[DFT (r2SCAN)] Rb2PdTeSe (Imm2): static dielectric constant = 10
[DFT-PBEsol] CsGaSbH (No. 156): volume = 27 Å³ per atom
[hybrid DFT (HSE06)] ZrTiO4 (C2), +3% biaxial strain in the (001) plane, other dimensions held: theoretical smallest direct gap = 4.888 eV; vs measured: unstrained ZrTiO4 (alloy, Pbcn): band gap = 3.65 eV (diffuse reflectance at room temperature)
[DFT (r2SCAN)] RhNiSb (No. 129): resistivity times mean free path, ρλ (along c) = 39.93 10⁻¹⁶ Ω m²